Nb2CN in P4/mmm, No. 123
functional: PBE
lattice parameter a: 3.144 Å
length of lattice vector c: 4.458 Å
density ρ: 7.981 g/cm³
⟨d_NN⟩: 2.223 Å

LaMnSi2 in Cmcm, -1% biaxial strain in the (010) plane
functional: MACE-MPA-0 (machine-learned potential)
average volume per atom: 18.8 Å^3/atom
experiment: unstrained LaMnSi2 (Cmcm): volume 18.86 Å³/atom (293 K, diffraction)

PtNi3Ge4 in P4/mmm, No. 123, at 15 GPa
functional: LAK
average volume per atom: 12.8 Å^3/atom

Sn5S2Se3 in C2/m, No. 12
functional: WC
calculated bandgap energy: 0.00 eV

TiS3 (titanium trisulphide) in P2_1/m, No. 11
functional: rSCAN
calculated bandgap energy: 0.51 eV
experiment: band gap 0.9 eV (77 K, photocurrent spectroscopy)

YZrPt2 in Amm2, No. 38
functional: SevenNet-0 (machine-learned potential)
average volume per atom: 20.9 Å^3/atom

ZnSiN2 in R3m, -3% biaxial strain in the (0001) plane, other dimensions held
functional: PBE
remark: without LO-TO splitting
maximum zone-center phonon frequency (no LO-TO splitting): 1036 cm^-1

In3P2As in P3m1, No. 156, ε_biax = -1% in the (0001) plane
functional: GFN1-xTB (tight binding)
average volume per atom: 26.7 Å^3/atom

Ge2V2Te5 in P-3m1, No. 164, P-3m1 ordered phase, 29% dissimilar pairs
functional: HSEsol
total magnetic moment per atom: 0.45 Bohr magnetons per atom

LuAuGe in P6_3mc, No. 186, uniaxial [11-20] strain of +0.75%
functional: PBE
strain-induced change in total energy: 0.307 meV atom⁻¹
tension-positive uniaxial stress: 0.705 GPa

2H-AgCoO2 in P63/mmc, +2.25% biaxial strain in the (0001) plane, other dimensions held
functional: PBEsol
strain-induced change in total energy: 13.32 meV atom⁻¹
avg. in-plane stress (+ = tension): 8.418 GPa

B2 MgAg, ε_biax = +1.5% in the (111) plane
functional: r²SCAN
remark: without LO-TO splitting
maximum zone-center phonon frequency (no LO-TO splitting): 209 cm^-1

CuVSSe in Pmm2, No. 25
functional: WC
total magnetic moment per atom: 0.50 Bohr magnetons per atom

AgRu3 in Pm-3m, No. 221
functional: PBE+D3(BJ)
average volume per atom: 14.3 Å^3/atom

Sc2Se2Te in R3m
functional: optB88-vdW
formation enthalpy: -1.61 eV per atom

PbSe2O5 in P21/c, -1% uniaxial strain along [010]
functional: r²SCAN
distance from selenium to the furthest atom in its first coordination sphere: 1.855 Å
average Poisson strain: 0.212 %